tetragonal GeS2 (I-42d): calculated and measured properties

Volume. Calculations give 27.88 Å³/atom with BLYP, 22.91 Å³/atom with PBE+D3(BJ), 24.03 Å³/atom with r2SCAN-L, 24.2 Å³/atom with MS2, 25.33 Å³/atom with SevenNet-l3i5 (machine-learned potential), 21.97 Å³/atom with LDA, 24.15 Å³/atom with r²SCAN, 23.16 Å³/atom with WC, 25.17 Å³/atom with GGA-PBE, 24.57 Å³/atom with HSE, 23.94 Å³/atom with r2SCANh, 23.98 Å³/atom with RPBE+D3, 23.63 Å³/atom with optB88-vdW and 23.37 Å³/atom with GGA-PBEsol. Experiment gives 22.88 Å³/atom (diffraction).

Lattice constant a. Calculations give 5.35 Å with LDA, 5.431 Å with PBE+D3(BJ), 5.532 Å with r2SCAN+D3(BJ) and 5.578 Å with GGA-PBEsol. Experiment gives 5.48 Å (II).

Lattice constant c. Calculations give 9.012 Å with GGA-PBEsol, 9.166 Å with LDA, 9.104 Å with r2SCAN+D3(BJ) and 9.295 Å with PBE+D3(BJ). In the lab it is 9.143 Å (X-ray diffraction) and 9.14 Å (II).